LDA gives a freestanding sheet of PdSeS (#156) (3 ML) a calculated bandgap energy of 0.00 eV. In experiments on bulk PdSeS (alloy, Pbca), the band gap is 0.65 eV.
PBEsol predicts that CsRbO (#160) (remark: without LO-TO splitting) has a maximum zone-center phonon frequency (no LO-TO splitting) of 278 1/cm.
r2SCAN gives strontium substituting for rubidium (site 2 of 2) in CsRb4I5 (#166) (site fraction 1/12) (remark: doubtful: the moment doesn't fit the electron count, so bands are partly filled on this k-mesh) a net spin magnetic moment per cell of 0.555 Bohr magnetons and a maximum local spin moment of 0.030 Bohr magnetons.
HSE06 predicts that a neutral aluminum-site vacancy (site 2 of 2) in In3Al3B2N8 (#35) (32-atom supercell) has a calculated widest gap in the density of states around E_F of 0.532 eV, a calculated HOMO-LUMO energy gap ΔE_HL of 0.000 eV, a net spin magnetic moment per cell of 3 Bohr magnetons and a maximum local spin moment of 0.493 Bohr magnetons.
PBEsol predicts that Ca2Ir2Ga (#71) has a V/N of 20.0 Å3/atom.
HLE17 gives Ta4Ir (I4/m) a calculated bandgap energy of 0.00 eV.
optB86b-vdW gives a freestanding sheet of Hf2SnSe6 (#12) (1 monolayer) (remark: doubtful: it includes the strain energy of another functional's geometry) an E_form of -0.90 eV atom⁻¹.
HSE06 gives the (010) surface of AgCdInSe3 (Cm) (6.4 Å film) a calculated bandgap energy of 1.96 eV.
MACE-MPA-0 (machine-learned potential) gives a neutral Mn vacancy (next to 11 Mn and 1 Si) in Mn8Si (I4/mmm) (27-atom cell, Mn-rich) an energy of formation of 2.04 eV.
PET-MAD-S 1.6 (machine-learned potential) gives the (1 0 0) RaAgPoF surface (#129) (4.7 Å thick) a surface energy σ of 0.45 J m-2.
mBEEF predicts that the (0 1 0) Cd2HgSe2Te surface (#44) (11.1 Å thick) has a calculated direct band gap of 1.071 eV.
optB88-vdW predicts that the (010) surface of Ag2TeS2Se (Cmc21) (4.2 Å film) has an ionization potential (IP) of 5.20 eV.
PET-OMAD-S (machine-learned potential) predicts that Pt6Ga8Ge (#148) has an E_form of -0.56 eV atom⁻¹.
HSEsol predicts that cobalt substituting for nickel in MgNi2 (#227) (site fraction 1/16) has a DOS near E_F (about ±0.4 eV) of 0.250 states/eV per atom, a spin polarisation in the vicinity of the Fermi level of 7.23 % and a maximum local spin moment of 1.892 Bohr magnetons.
HSE06+D3(BJ) predicts that tetradymite-type Bi2Te2Se has a calculated widest gap in the density of states around E_F of 0.496 eV and a calculated HOMO-LUMO energy gap ΔE_HL of 0.496 eV. In experiments on it, the band gap is 0.26 eV (tetradymite, rhombohedral, powder, 300 K, diffuse reflectance FT-IR).
HSE06 predicts that P substituting for N (next to 3 Ta and 3 Ti) in Ti2TaW2N5 (P3m1) (1 in 20) has a DOS near E_F (about ±0.4 eV) of 0.306 states/eV per atom.
r2SCAN gives Ba4Sr3CaTe8 (#166) a hole effective mass (harmonic mean over directions) of 0.443 m_e and a ΔE_mix vs. R-3m BaSrTe2 and R-3m BaCaTe2 of 3.656 meV/atom.
PBE0-1/3 gives a neutral Te vacancy (2-fold site) in Ga2Te3 (Cm) (35-atom cell) a calculated widest gap in the density of states around E_F of 2.227 eV and a calculated HOMO-LUMO energy gap ΔE_HL of 2.227 eV. In experiments on undoped Ga2Te3 (sphalerite type, F-43m), the band gap is 1.1 eV.
HSE06 predicts that BaCoSi (#129) has a net magnetization of 0.08 μB/atom.
LDA gives Nb3Al2 (P4/mbm) (remark: doubtful: it includes the strain energy of another functional's geometry) an E_form of -0.24 eV atom⁻¹.
HSE06 predicts that sulfur substituting for phosphorus (site 4 of 5) in B6P5Sb (#8) (site fraction 1/10) (remark: doubtful: it includes the strain energy of another functional's geometry) has a substitutional energy of 2.04 eV.
r2SCAN predicts that a (001)-oriented film of scandium monogermanide (ScGe) (roughly 10 Å in thickness, outermost Sc sites occupied by Y) has a DOS near E_F (about ±0.2 eV) of 0.709 states/eV per atom.
PBEsol gives TaMnRuGa (#216) a lattice parameter a of 6.035 Å, a volumetric mass density of 12.29 g/cm³, an average nearest-neighbor distance ⟨d_NN⟩ of 2.613 Å and a smallest interatomic separation of 2.613 Å.
PBEsol gives a (010)-oriented film of TiCoAl4 (about 10 Å thick, orientation given in the ordered crystal's axes, with silicon in place of the outermost aluminum) an average nearest-neighbor distance ⟨d_NN⟩ of 2.461 Å, a thickness between the outermost atoms of 8.032 Å and a substituent–host nearest-neighbor distance in the film of 2.312 Å.